Ni3Sn2Sb2 in Cm, monoclinic, (001) biaxial strain, ε = -1.6% | PBE | density of states within about 0.2 eV of the Fermi level: 0.403 states/eV per atom
BaZrPI in R3m, rhombohedral, (10-10) biaxial strain, ε = -1.6% | PBEsol | lattice constant a: 4.104 Å | lattice constant c: 23.22 Å | density: 5.781 g/cm³ | mean distance to the nearest neighbour: 2.820 Å | shortest distance from I to its first shell of neighbours: 3.088 Å | longest distance from I to its first shell of neighbours: 3.124 Å
MoSSe in P3m1, trigonal, (0001) biaxial strain, ε = +0.75% | PBE+D3(BJ) | lattice constant a: 3.235 Å | lattice constant c: 24.73 Å | density: 6.134 g/cm³ | mean distance to the nearest neighbour: 2.459 Å | shortest distance from S to its first shell of neighbours: 2.409 Å | longest distance from S to its first shell of neighbours: 2.420 Å [experiment: MoSSe (P3m1): a = 3.25 Å (film, 1 layer, 13 K, STM height profile)]
WGeSi in I4mm, -1% biaxial strain in the (001) plane | PBEsol | strain normal to the (001) plane: 0.454 %